| crystal | symmetry | system | method | result | experiment |
|---|---|---|---|---|---|
| monoclinic GaTa₂Cl₆ | C2/m, no. 12 | -1% biaxial strain parallel to (001) | r2SCAN+rVV10 | density of states within about 0.2 eV of the Fermi level 0.109 states/eV per atom; energy relative to the unstrained cell 1.556 meV/atom; mean in-plane stress, positive in tension -0.857 GPa | - |
| orthorhombic AgC₂N₃ | Pnma, no. 62 | - | r2SCAN | lattice constant a 16.09 Å; lattice constant b 3.502 Å; lattice constant c 6.200 Å; density 3.307 g/cm³; mean distance to the nearest neighbour 1.339 Å; shortest distance from Ag to its first shell of neighbours 2.068 Å | a = 16.133, b = 3.612, c = 5.983 Å (diffraction, on the paper's own axes) |